| crystal | space group | case | theory | result | experimental value |
|---|---|---|---|---|---|
| Ge$_2$N$_8$PbSi$_3$ | R-3m | - | DFT (LDA) | theoretical minimum direct band gap 0.960 eV | - |
| Bi$_2$O$_7$Sn$_2$ | C2/m | external pressure of 12 GPa | GW (G0W0@r2SCAN) | theoretical minimum direct band gap 2.793 eV | - |
| HgPbSe$_2$ | P3m1 | - | SOGGA11 | theoretical minimum direct band gap 0.887 eV | - |
| 2H β-GaSe | - | external pressure of 1 GPa | GW (G0W0@HSE06) | theoretical minimum direct band gap 2.441 eV | GaSe (P63/mmc) at ambient pressure: smallest direct gap = 1.97 eV (powder, diffuse reflectance) |
| Ga3BP4 | Pmm2 | - | GW (G0W0@PBE) | theoretical minimum direct band gap 1.567 eV | - |
| cubic antiperovskite Mg$_3$NSb | - | external pressure of 15 GPa | hybrid DFT (HSE06) | theoretical minimum direct band gap 1.518 eV | Mg3NSb (Pm-3m): smallest direct gap = 1.3 eV (film, 295 K, optical absorption onset) |
| ordered Mg$_{0.75}$Cd$_{0.25}$S | Cmmm | - | hybrid DFT (HSE06) | theoretical minimum direct band gap 2.602 eV | - |
| ordered Mg$_{0.5}$Cd$_{0.5}$O | R3m | external pressure of 4 GPa | GW (G0W0@r2SCAN) | theoretical minimum direct band gap 2.289 eV | - |
| PbSSeSr | P4/mmm | - | TPSSh | theoretical minimum direct band gap 1.431 eV | - |
| Hf$_2$S$_4$Se$_2$Zr | Cm | - | DD-r2SCANH+SOC | theoretical minimum direct band gap 2.394 eV | - |
| Al2BP3 | P3m1 | at 6 GPa | hybrid DFT (HSE06) | theoretical minimum direct band gap 2.315 eV | - |
| CdHe2TiF6 | Fm-3m | - | DFT (LDA) | theoretical minimum direct band gap 4.733 eV | - |
| AgCuGeHgSe$_4$ | I-4 | +1% biaxial strain in (100), no Poisson relaxation | HISS | theoretical minimum direct band gap 0.886 eV; E$_{strained}$ − E$_{unstrained}$ 1.936 meV per atom; mean biaxial stress (tension positive) 1.221 GPa | - |
| CSi | Imm2 | - | hybrid DFT (HSE06) | theoretical minimum direct band gap 2.591 eV | CSi (3C, F-43m): smallest direct gap = 6.0 eV (298 K) |
| ordered Sn$_{0.5}$Si$_{0.5}$O$_2$ | I-4 | - | HSE12 | theoretical minimum direct band gap 5.977 eV | - |
| 2H-Se$_2$W | - | -0.5% uniaxial deformation along [11-20] | HSE06+D3(BJ) | theoretical minimum direct band gap 1.969 eV | unstrained Se2W (2H, P63/mmc): smallest direct gap = 1.71 eV (77 K, A exciton transition energy, exciton binding not added) |